DFT results

Crystal  Space group  System  Functional  Remark  Result  experiment
Ba2LuPO6  Fm-3m, no. 225  -  HISS+SOC  -  calculated smallest direct gap 7.175 eV  -
aluminum oxide  C2/m, no. 12  same cell size and shape as Ga2O3  evGW0@r2SCAN  -  calculated smallest direct gap 6.843 eV  unstrained Al2O3 (α, R-3c): band gap 8.8 eV (direct)
LuBrI2  P21/m  +1.5% biaxial strain in the (010) plane, other dimensions held  HSE06+D3(BJ)  -  calculated smallest direct gap 3.425 eV; energy relative to the unstrained cell 1.348 meV/atom; mean in-plane stress, positive in tension 0.391 GPa  -
Zn2Al2S2Se3  P-3m1, no. 164  -  HSEsol  -  calculated smallest direct gap 1.641 eV  -
MgCd2HgTe4  P-42m, no. 111  at 1 GPa  HSE06  -  calculated smallest direct gap 1.502 eV  -
Li2ScBS4  I-4, no. 82  -  HSE06  -  calculated smallest direct gap 3.862 eV  -
BaMgPtO3  C2/m, no. 12  -  PBEsol  -  calculated smallest direct gap 1.239 eV  -
KRhTe2  P-3m1, no. 164  -  HSE06  -  calculated smallest direct gap 1.503 eV  -
pyrite-type SiN2  -  uniaxial strain ε = +2% along [111]  PBEsol  -  calculated smallest direct gap 5.473 eV  -
Sr5MgO6  C2/m, no. 12  -  PBEsol+D3  -  calculated smallest direct gap 3.442 eV  -
IO2F  Cc  -  DD-r2SCANH  -  calculated smallest direct gap 4.579 eV  -
hexagonal LiO  P63/mmc  +0.8% biaxial strain in the (10-10) plane  TASK  -  calculated smallest direct gap 3.312 eV  unstrained LiO (P63/mmc): optical gap 3.0 eV (powder, 295 K, UV/Vis diffuse reflectance)
Cu2TeBr6  R-3, no. 148  [1-100] axis strained by +2.4%, remaining dimensions unchanged  M05  -  calculated smallest direct gap 3.636 eV  -
indium monosulfide  R3m, no. 160  same cell size and shape as InSe  HSE06+D3(BJ)  -  calculated smallest direct gap 1.307 eV  unstrained InS (orthorhombic, Pnnm): smallest direct gap 2.58 eV (single crystal, 10 K, optical absorption)
Ba5Ta4O15  P-3m1, no. 164  uniaxial strain ε = +1.6% along [1-100]  HSE06  -  calculated smallest direct gap 4.637 eV; energy relative to the unstrained cell 2.191 meV/atom; uniaxial stress, positive in tension 3.006 GPa  -
HfSn3S7Se  P3m1, no. 156  -  DD-RSH-CAM  -  calculated smallest direct gap 2.358 eV  -
Cs2ZrBr5I  I4mm, no. 107  -  GW (G0W0 from PBE)  -  calculated smallest direct gap 4.506 eV  -
Cs2AuBr  R3m  -  HSE06  -  calculated smallest direct gap 3.668 eV  -
tellurium disulfide  C2, no. 5  -  r2SCAN+rVV10  -  calculated smallest direct gap 1.690 eV  -
Fr2Cs3RbH6  Cm  -  HSE06  -  calculated smallest direct gap 3.132 eV  -
Mg4SSe3  Pm-3m  at 6 GPa  GLLB-SC  -  calculated smallest direct gap 4.188 eV  -
YPtSb  F-43m  -2.25% uniaxial strain along [111], other dimensions held  HSE06  -  calculated smallest direct gap 0.857 eV  unstrained YPtSb (F-43m): band gap 0.16 eV (high-temperature resistivity)
ScZnRhO4  Imma, no. 74  (100) biaxial strain, ε_∥ = +1.5%, ε_⊥ = 0  evGW0@r2SCAN  -  calculated smallest direct gap 2.379 eV  -
NaSrInF6  P312, no. 149  same cell size and shape as NaSrGaF6  DD-r2SCANH  -  calculated smallest direct gap 11.82 eV  -
AuZrAsO5  C2/c, no. 15  -  vdW-DF3-opt1  -  calculated smallest direct gap 2.074 eV  -
ScGaAl2N4  P-42m  +1.5% biaxial strain in the (001) plane  WC  -  calculated smallest direct gap 3.191 eV  -
CaZn2P2  P-3m1, no. 164  uniaxial strain ε = +1.5% along [11-20]  DD-PBE0  -  calculated smallest direct gap 1.510 eV  -
Ag3GaP2O8  C2/m, no. 12  -  r2SCANh  -  calculated smallest direct gap 3.083 eV  -
ZrRhSb  F-43m, no. 216  (110) biaxial strain, ε_∥ = +1.5%, ε_⊥ = 0  LDA  -  calculated smallest direct gap 1.808 eV  -
InGa3P3As  R3m, no. 160  same cell size and shape as InGa3P3Sb  HSE06  -  calculated smallest direct gap 0.740 eV  -
RbScPH  P63mc, no. 186  -  M05-2X  -  calculated smallest direct gap 4.957 eV  -
Al2NP  P3m1  -  GAM  doubtful: the gap is so narrow that the bands may be crossed or inverted  calculated smallest direct gap 0.075 eV  -